[DFT-PBEsol] NaLiNb2O6 (space group #15): θ_D from elastic constants = 362.1 K
[PET-OMat-S (machine-learned potential)] ordered Ti0.6Zr0.4N (space group #12): θ_D from elastic constants = 701.2 K
[DFT-PBEsol] NaLiAl2O4 (space group C2/m), (010) surface, 7.1 Å film: calculated bandgap = 3.14 eV
[DFT-PBE] Si2CGe (space group #31): DOS near E_F (about ±0.2 eV) = 0.120 states/eV per atom
[DFT-r2SCAN] zinc-blende InSb (remark: doubtful: the gap is so narrow that the bands may be crossed or inverted): calculated lowest direct band-gap energy E_dir = 0.015 eV; vs observed: band gap = 0.24 eV (zinc blende)
[DFT (LDA)] spinel Ni3S4, neutral S vacancy, 28-atom simulation cell: DOS near E_F (about ±0.4 eV) = 0.589 states/eV per atom
[DFT (LDA)] Sn2S3Se (space group P3m1), P substituting for S (site 3 of 3), 1 in 12 (remark: doubtful: the moment doesn't fit the electron count, so bands are partly filled on this k-mesh): cell spin magnetic moment = 0.562 μB, largest local magnetic moment (spin contribution) = 0.253 μB
[PW91] AlSb (space group F-43m), (110) surface, 15.4 Å film (remark: doubtful: it includes the strain energy of another functional's geometry): surface energy per unit area = 0.56 J/m²
[DFT-PBE] Al7P3Sb3As (space group P1): mass per unit volume = 3.454 g/cm^3, mean nearest-neighbour distance = 2.464 Å, unit-cell edge length a = 5.844 Å, unit-cell edge length b = 7.130 Å, c lattice constant = 9.231 Å, mean bond length at the As site for 4-fold coordination = 2.495 Å
[DFT-HSE06] CsAlO2 (space group #227): calculated maximum gap around the Fermi energy = 6.163 eV, calculated energy separation between the highest filled and lowest empty states = 6.163 eV
[DFT-PBEsol] ordered Sn0.25Si0.75O2 (space group #5): m_e* = 0.75 m₀
[PET-MAD-S 1.6 (machine-learned potential)] Ti2CTeSe (space group Cmcm) (remark: doubtful: it includes the strain energy of another functional's geometry): formation energy from the elements = -0.74 eV/atom
[DFT-PBEsol] RuNi2Cu2 (space group #12), (0 0 1) surface, 12.2 Å thick film: magnetic moment = 0.30 Bohr magnetons per atom
[DFT-r2SCAN] TaWSe3Te (space group P3m1), neutral Te-on-Ta antisite, 24-atom cell (remark: doubtful): DOS near E_F (about ±0.4 eV) = 0.246 states/eV per atom
[WC] In3NPSb (space group #156): DOS near E_F (about ±0.2 eV) = 0.191 states/eV per atom
[SCAN] ReVS3Te (space group Pmn21), sheet, 1 layer: m_e* = 0.55 m₀
[DFT-PBE] Pt3NiSi4 (space group Pm), neutral Ni interstitial, 32-atom cell, from the pure elements (remark: doubtful: it includes the strain energy of another functional's geometry): defect formation energy = 0.69 eV
[DFT-PBEsol] LiRhAl2 (space group #139), neutral Rh vacancy, 32-atom simulation cell, +2% equibiaxial strain parallel to (001): DOS near E_F (about ±0.4 eV) = 0.358 states/eV per atom
[DFT-PBEsol] Ga2AlAs3 (space group P3m1), neutral As vacancy (next to 4 Ga), 24-atom cell: average outward relaxation of the first-neighbor shell around the defect = -0.190 Å, maximum host-atom displacement Δr_max = 0.593 Å
[DFT-PBE] NaCl-type CsI, Cl substitutional on I, 1 out of 16 (remark: doubtful: it includes the strain energy of another functional's geometry): ΔE_sub = -0.53 eV
[SevenNet-l3i5 (machine-learned potential)] LaGeSi (space group #119), (1 0 0) surface, 6.4 Å thick film: surface energy per unit area = 0.72 J/m²
[PET-OMat-S (machine-learned potential)] A15 Mo3Pt (space group #223), neutral Mo vacancy, platinum-rich, 32 atoms/cell: defect formation energy = 2.14 eV
[r2SCAN+D3(BJ)] In4Ga2TeSe5 (space group #8): reciprocal of the direction-averaged inverse hole effective mass = 0.238 m₀
[DFT-PBE] AgInTe2 (space group #160), (11-20) surface, 7.0 Å thick film: conduction band minimum below the vacuum level = 4.48 eV